1. K4CdBi2 [R-3m, No. 166]: r2SCAN+D4 calculated max. energy gap near E_F 0.738 eV, calculated HOMO-LUMO gap 0.738 eV
2. SrPbSe2 [R-3m, No. 166]: SCAN0 calculated max. energy gap near E_F 2.974 eV, calculated HOMO-LUMO gap 2.974 eV
3. ordered GaP0.75As0.25 [P2221, No. 17]: B3LYP calculated max. energy gap near E_F 2.537 eV, calculated HOMO-LUMO gap 2.537 eV; vs measured: GaP0.75As0.25 (alloy, F-43m): band gap = 2.12 eV (300 K, indirect, single-crystal epitaxial film, optical measurement)
4. Cs2SiH6 [P-3m1, No. 164]: HSE06 hybrid DFT calculated max. energy gap near E_F 3.253 eV, calculated HOMO-LUMO gap 3.253 eV
5. ordered Zr0.5Ti0.5O2 [P2/c, No. 13], Hf_Zr defect, 1/4 substitution: HSEsol calculated max. energy gap near E_F 4.678 eV, calculated HOMO-LUMO gap 4.678 eV; vs measured: undoped Zr0.5Ti0.5O2 (alloy, Pbcn): band gap = 3.65 eV (diffuse reflectance at room temperature)
6. ilmenite-type ZnGeO3 [R-3], Pb substituting for Zn, 1 in 8: GW (G0W0@r2SCAN) calculated max. energy gap near E_F 3.359 eV, calculated HOMO-LUMO gap 3.359 eV
7. NaAgTl2F6 [R3]: GGA-PBEsol calculated max. energy gap near E_F 1.772 eV, calculated HOMO-LUMO gap 1.772 eV
8. ordered Hg0.5Zn0.5C2N2S2 [P1, No. 1]: HSE06 hybrid DFT calculated max. energy gap near E_F 3.642 eV, calculated HOMO-LUMO gap 3.642 eV
9. HgZn5Se3Te3 [P3m1, No. 156]: DD-RSH-CAM calculated max. energy gap near E_F 1.537 eV, calculated HOMO-LUMO gap 1.537 eV
10. Cd3Zn3STe5 [P1], Al substituting for Zn (site 1 of 3), 1 in 6: GGA-PBEsol calculated max. energy gap near E_F 0.663 eV, calculated HOMO-LUMO gap 0.000 eV
11. AgAlO2 [Pna21], In substituting for Ag, 1 in 8: HISS calculated max. energy gap near E_F 2.111 eV, calculated HOMO-LUMO gap 2.111 eV; vs measured: undoped AgAlO2 (orthorhombic β, Pna21): band gap = 2.95 eV
12. NaICl2 [R-3m, No. 166]: HSE06 hybrid DFT calculated max. energy gap near E_F 2.634 eV, calculated HOMO-LUMO gap 2.634 eV